DFT results

Q: What does SOGGA give for Zr₄N₄AtI₃ (space group P1̄, no. 2) (remark: doubtful: it includes the strain energy of another functional's geometry)?
A: The energy per atom referenced to the Fmm2 atomic arrangement is 0.087 meV/atom.

Task: estimate the LDA result for InF₃ (space group R3̄c, no. 167).
Answer: calculated min. direct gap 3.902 eV
Measurements on it find a band gap of 8.2 eV.

Task: estimate the r2SCAN result for paramelaconite (Cu₄O₃) ((110) biaxial strain, ε = -2.4%).
Answer: cell length a 5.862 angstrom, c lattice constant 9.609 angstrom, density ρ 6.092 g/cc, ⟨dNN⟩ 1.850 angstrom, shortest Cu–neighbor distance in the first coordination shell 1.816 angstrom and d_max from Cu to its first coordination shell 1.979 angstrom
As measured, unstrained Cu4O3 (paramelaconite, I41/amd) has a = 5.837, c = 9.932 Å. As measured, unstrained Cu4O3 (paramelaconite, tetragonal, I41/amd) has a density of 6.04 g/cm³.

Q: What does r2SCANh give for AgYPo₂ (space group R3̄m, no. 166)?
A: The calculated VBM–CBM gap is 1.4 eV.

Q: What does PBEsol give for ordered CsSn₀.₅Ge₀.₅I₃ (space group R3m, no. 160) (under uniaxial strain of +1% in the [112̄0] direction)?
A: The cell length a is 8.467 angstrom, the c lattice constant is 41.39 angstrom, the density ρ is 4.696 g/cc, the ⟨dNN⟩ is 3.201 angstrom, the shortest Sn–neighbor distance in the first coordination shell is 3.037 angstrom and the d_max from Sn to its first coordination shell is 3.084 angstrom.

Q: What does HSE06 give for ordered Si₀.₅Ge₀.₄Sn₀.₁ (space group Imm2, no. 44) (under uniaxial strain of +1.2% in the [001] direction)?
A: The cell length a is 3.968 angstrom, the lattice parameter b is 3.973 angstrom, the c lattice constant is 28.58 angstrom, the density ρ is 4.051 g/cc, the ⟨dNN⟩ is 2.425 angstrom and the shortest Si–neighbor distance in the first coordination shell is 2.384 angstrom.

Task: estimate the r2SCAN result for Mn₅Rh (space group Cmmm, no. 65).
Answer: incompressibility 97 GPa

Task: estimate the M06-SX result for chalcopyrite CdGeP₂ (space group I4̄2d, no. 122).
Answer: calculated VBM–CBM gap 1.8 eV
When CdGeP2 (I-42d) is measured, the band gap is 1.8 eV (0 K).

Q: What does N12 give for Ni₉AlSn₂ (space group P4/mmm, no. 123) (in the Pt₉AlSn₂ lattice)?
A: The mean density of states in a window of roughly ±0.4 eV centred on EF is 1.409 states/eV per atom, the DOS spin polarization near EF is -12.27 % and the largest on-site spin moment is 0.291 μ_B.

Q: What does SevenNet-l3i5 (machine-learned potential) give for Ca₂Ti₂O₅ (space group P4/mmm, no. 123)?
A: The atomic volume is 12 Å³/atom.

Task: estimate the HSE06 result for Au4Ag4Pb (space group I4/mmm).
Answer: atomic volume 19 Å³/atom

Q: What does r2SCAN+rVV10 give for GeAs₂Te₄ (space group R3m, no. 160) (R3m configuration, 30% heteroatomic pairs)?
A: The mean density of states in a window of roughly ±0.4 eV centred on EF is 0.151 states/eV per atom and the energy measured from that of the R3̄m ordering with an unlike-pair fraction of 40% is -3.659 meV/atom.

Task: estimate the MACE-MPA-0 (machine-learned potential) result for PbCd₂ZnSe₄ (space group Cm, no. 8) ((010) biaxial strain, ε = +0.8%).
Answer: atomic volume 31 Å³/atom

Task: estimate the HSE03 result for Ti₂WCo₃AlGe₂ (space group Pm, no. 6).
Answer: magnetic moment per atom 0.3 μ_B/atom

Q: What does r2SCAN+D4 give for C₂H₅Cl (space group P2₁/c, no. 14) (under 3 GPa pressure)?
A: The atomic volume is 8 Å³/atom.
Experiment gives C2H5Cl (P21/c) at ambient pressure a volume of 10.85 Å³/atom (100 K, diffraction).

Task: estimate the r2SCAN result for InGa6P4Sb3 (space group Cm) (remark: doubtful).
Answer: electron band mass 0.06 m_e

Q: What does PBEsol give for Ga3BPAs2Sb (space group P1)?
A: The enthalpy of formation is -0.1 eV/atom.

Task: estimate the LDA result for Li₃Y₃Pd₂PtSi₃ (space group Cc, no. 9) (remark: doubtful: it includes the strain energy of another functional's geometry).
Answer: energy per atom referenced to the Imm2 atomic arrangement 0.021 meV/atom

Q: What does rev-vdW-DF2 give for β-PbO?
A: The incompressibility is 25 GPa.
Experimentally, PbO (Pbcm) has a bulk modulus of 23 GPa (massicot, isothermal).

Task: estimate the r2SCAN result for Fe₂CoAl₂Ga₂ (space group Fmmm, no. 69).
Answer: d_max from Fe to its first coordination shell 2.445 angstrom

Q: What does HSE06 give for NbPt₃ (space group I4/mmm, no. 139) ((001) biaxial strain, ε = +2.4%) (remark: doubtful: the average over energy may be far from the value at the Fermi level itself, and can even change the other way)?
A: The mean density of states in a window of roughly ±0.2 eV centred on EF is 0.294 states/eV per atom.

Task: estimate the rVV10 result for TiMoS₂Se₂ (space group P3m1, no. 156).
Answer: mean density of states in a window of roughly ±0.2 eV centred on EF 0.322 states/eV per atom

Task: estimate the GFN1-xTB (tight binding) result for SiGe7 (space group P-4m2) (at 6 GPa).
Answer: atomic volume 22 Å³/atom

Q: What does HSE06+BSE give for BaMg2As2O8 (space group R-3)?
A: The electron–hole binding energy of the lowest direct excitonic state is 0.922 eV and the refractive index n at 589 nm with electron-hole interaction is 1.812.